Simulation summary

compound	symmetry	case	functional	result	measured
α-SnS	Pnma	Br incorporated on the S sublattice (Br_S), 1 in 16	HSE	calculated largest E_g near the Fermi energy 1.172 eV; calculated energy separation between the highest filled and lowest empty states 0.000 eV	undoped SnS (orthorhombic layered, Pnma): band gap = 1.15 eV (80 K, optical absorption)
PtS2	-	neutral Pt on the S site (Pt_S) in a sheet, 36-atom cell	mBEEF	calculated largest E_g near the Fermi energy 2.014 eV; calculated energy separation between the highest filled and lowest empty states 2.014 eV	-
SnCd2Pb4Te7	Cm	-	HISS	calculated largest E_g near the Fermi energy 0.560 eV; calculated energy separation between the highest filled and lowest empty states 0.560 eV	-
InScN2	Pmc2_1	-	HSE	calculated largest E_g near the Fermi energy 2.773 eV; calculated energy separation between the highest filled and lowest empty states 2.773 eV	-
Nb2AlLuO8	P1	neutral Nb monovacancy (V_Nb) (5-fold site), 36-atom cell	HSE	calculated largest E_g near the Fermi energy 2.677 eV; calculated energy separation between the highest filled and lowest empty states 2.677 eV; total magnetization of the cell 5 μ_B; highest spin magnetic moment among all atomic sites 1.399 μ_B	-
thortveitite-type Sc2Si2O7	-	Zn incorporated on the Si sublattice (Zn_Si), 1 in 8	HSE	calculated largest E_g near the Fermi energy 4.044 eV; calculated energy separation between the highest filled and lowest empty states 1.953 eV; total magnetization of the cell 2 μ_B; highest spin magnetic moment among all atomic sites 0.829 μ_B	-
ZnMg6CaO8	P4/mmm	-	DD-r²SCANH	calculated largest E_g near the Fermi energy 6.019 eV; calculated energy separation between the highest filled and lowest empty states 6.019 eV	-
HgCd5S3Se3	P3m1	Mn incorporated on the Cd sublattice (Mn_Cd) (site 1 of 5), 1 in 15	r²SCAN	calculated largest E_g near the Fermi energy 0.576 eV; calculated energy separation between the highest filled and lowest empty states 0.576 eV	-